TlFeBr3 in Pnma, no. 62 was studied in a study of an altermagnet's splitting in HSE06 (with r²SCAN+U+rVV10's k-mesh correction), where its average altermagnetic spin splitting (HSE06) equals 0.006 eV.
Within r2SCAN, CaZrTeO6 in P312 is found to have a net spin moment of 0.0 μB/atom.
CdGeAsP in I212121, no. 24 was studied in HSE06, where its theoretical energy gap equals 1.1 eV.
Within r2SCAN, MgPd2Si2 in I4/mmm, no. 139 is found to have a formation energy from the elements of -0.5 eV per atom.
Within r2SCAN, NiPt2In6 in I4/mmm is found to have a formation energy from the elements of -0.5 eV per atom.
La4P3 in R-3m, no. 166 was studied in r²SCAN+rVV10, where its formation energy from the elements equals -1.5 eV per atom.
Within r2SCAN, Na2BiAuO4 in P-1, no. 2 is found to have a density ρ of 6.90 g/cm3, an energy above the lowest-energy combination of other phases of 40 meV per atom and a cohesion energy of 3.57 eV per atom.
Within r²SCAN+rVV10, Gd2OSe2 in Pnma is found to have a net spin moment of 0.0 μB/atom.
CoNbI6 in Pc, no. 7 (transition: Curie) was studied in r²SCAN+U disordered spins, where its Curie temperature T_C in the mean-field approximation from the spin-disordered state equals 146 K.
Nb2NiOs5 in Pmmn, no. 59 was studied in r2SCAN, where its density ρ equals 17.16 g/cm3, its cohesion energy equals 7.40 eV per atom and its electronic DOS g(E_F) equals 0.799 per eV per atom.
In the lab, Ca2CuO3 (Immm) shows a band gap of 1.7 eV (electron spectroscopy). Within r2SCAN, dicalcium cuprate in Immm, no. 71 is found to have a theoretical energy gap of 1.1 eV.
CoMn3Se4 in I-42m, no. 121 was studied in r²SCAN+rVV10, where its net spin moment equals 0.2 μB/atom.
Within PBE, BaSn2F6 in P-3m1, no. 164 is found to have a volume per atom of 32 Å³/atom.
Within r2SCAN, ScMgNi2Al4 in Amm2, no. 38 is found to have a formation energy from the elements of -0.5 eV per atom.
Within PBE, CdIBr in P3m1, no. 156 is found to have a formation energy from the elements of -0.7 eV per atom.
Within r2SCAN, Lu2O2(CN2) in P-3m1, no. 164 is found to have a volume per atom of 13 Å³/atom.